At the PW91 level, the point defect Si_Be (6-fold site) in C15b Be5Au (20% Si doping) shows a density of states N(E) averaged over approximately EF ± 0.4 eV of 0.270 states/eV per atom. At the MACE-MPA-0 (machine-learned potential) level, MnSb (P63/mmc) shows a volume of 20.2 Å³/atom. As measured, MnSb (P63/mmc) has a volume of 21.26 Å³/atom (diffraction). According to AM05, NaTi2O4 (Fd-3m) has a volume of 11.5 Å³/atom. Experiment gives NaTi2O4 (Pnma) a volume of 10.51 Å³/atom (diffraction). According to PBE+rVV10L, the (010) surface of WMoGeSi3 (Amm2) (6.8 Å film) (remark: doubtful: it includes the strain energy of another functional's geometry) has a surface formation energy of 2.37 J/m^2. At the DFT-PBE level, a (110)-oriented HfTiGe2Si2 surface (F222) (t_film = 8.6 Å) shows a work function φ of 4.08 eV. At the PBE0@PBE level, a (010)-oriented ferroelectric NaNO2 surface (t_film = 8.1 Å) shows an electron affinity χ of 3.35 eV. At the DFT-PBE level, a (10-10)-oriented YAuSn surface (P6_3mc) (t_film = 4.1 Å) shows a density of states N(E) averaged over approximately EF ± 0.2 eV of 1.032 states/eV per atom. According to DFT-PBEsol, the (001) surface of clinopyroxene MgGeO3 (C2/c) (10.2 Å film) has a surface formation energy of 1.13 J/m^2. At the DFT-r2SCAN level, LaZn3O4 (P-43m) shows a density of states N(E) averaged over approximately EF ± 0.4 eV of 0.133 states/eV per atom and an E_mix (ref. ZnO and LaO, both F-43m) of 20.84 meV atom⁻¹. According to DFT-PBEsol, MoSi3C4 (P3m1) has a lowest optical phonon frequency at Γ (imaginary shown as negative) of 113.1 1/cm. According to DFT-PBE, MgCdCu2O4 (Pm) (remark: doubtful: the run may have ended in a false, metastable or unconverged electronic or spin state) has a net magnetization of 0.00 μB per atom. At the DFT-PBE level, a (110)-oriented chalcopyrite CuGaSe2 surface (I-42d) (t_film = 7.9 Å) shows an electron affinity χ of 4.00 eV. Experiment gives CuGaSe2 (I-42d) an electron affinity of 4 eV.